Calculated properties

Mn3Ni3AsP2 (P-6, #174), point defect Cu_Ni, sublattice concentration 1/9
functional: MACE-MPA-0 (machine-learned potential)
remark: not the ground state
ΔE_sub: 1.04 eV

Cd3S2Se (Cm, #8)
functional: r²SCAN
lattice parameter along the a axis: 15.57 Å
unit-cell parameter b: 4.222 Å
unit-cell parameter c: 10.04 Å
ρ_calc: 5.014 g/cm^3
average nearest-neighbour interatomic distance: 2.562 Å
angle β between the conventional lattice vectors a and c: 105.2 degrees

Al2NP (R3m, #160)
functional: GGA-PBEsol
formation energy per atom: -0.70 eV per atom

PbSnSeTe (R3m), Bi substituting for Pb, 14.3% Bi
functional: GGA-PBEsol
computed E_gap (HOMO-LUMO): 0.000 eV

BN (F-43m), (110) surface, 16.6 Å film
functional: r²SCAN
electron affinity: 3.83 eV
observed: BN (cubic, F-43m): electron affinity -0.3 eV

γ-Ge3N4 (Fd-3m, #227), neutral point defect Li_i, 28-site supercell, μ_N at the N-rich limit
functional: rSCAN
remark: doubtful: it includes the strain energy of another functional's geometry
E_form: 2.82 eV

ordered SnS1.25Se0.75 (P1, #1)
functional: HSE06@PBE
computed widest band gap in the vicinity of the Fermi level: 1.279 eV
computed E_gap (HOMO-LUMO): 1.279 eV
observed: SnS1.25Se0.75 (alloy, P-3m1): optical gap 1.71 eV (300 K, piezoreflectance)

ZnTiAs2S8 (C2)
functional: MACE-MPA-0+D3(BJ) (machine-learned potential)
isotropic shear modulus μ (Hill approximation): 14.33 GPa
isotropic Young's modulus in the Voigt–Reuss–Hill (VRH) scheme: 36.86 GPa
Voigt-Reuss-Hill Poisson ratio ν_VRH: 0.286